Measurements on CoPt (P4/mmm) find a volume of 13.34 Å³/atom (diffraction). EAM (force field) gives L10 CoPt (1 + 1 superlattice) a cell volume per atom of 12.9 Å^3/atom.
DFT (PBE) predicts that CMoNTi2W (space group #44) (1 + 1 superlattice) has a cell volume per atom of 12.7 Å^3/atom.
When Sc2O3 (Ia-3) is measured, the volume is 11.96 Å³/atom (diffraction). DFT (PBE) gives A-type scandium(III) oxide a cell volume per atom of 11.2 Å^3/atom.
EAM (force field) gives Fe2Co2PdPtNi2 (space group Pmmm) (1 + 1 superlattice) a cell volume per atom of 12.0 Å^3/atom.
DFT (PBEsol) gives NbPb2S4Ta (space group #164) (2 + 2 superlattice) a cell volume per atom of 21.2 Å^3/atom.
MACE-MPA-0 (machine-learned potential) gives CuFe2Ni6PtY2 (space group #187) (2 + 2 superlattice) a cell volume per atom of 14.6 Å^3/atom.
As measured, Si (Fd-3m) has a volume of 20.02 Å³/atom (298 K, diffraction). AM05 gives c-elemental silicon a cell volume per atom of 20.1 Å^3/atom.
DFT (PBEsol) predicts that MgCdSeS (space group Pc) (2 + 2 superlattice) has a cell volume per atom of 25.3 Å^3/atom.
DFT (PBEsol) gives AsNbPTa (space group #44) (3 + 3 superlattice) a cell volume per atom of 16.3 Å^3/atom.
DFT (PBE) predicts that GeNiPdSi (space group #6) (2 + 2 superlattice) has a cell volume per atom of 14.5 Å^3/atom.
DFT (r2SCAN) gives AuCuSn (space group #139) a cell volume per atom of 18.1 Å^3/atom.
DFT (PBEsol) gives AlIn2N3 (space group #156) a cell volume per atom of 13.8 Å^3/atom.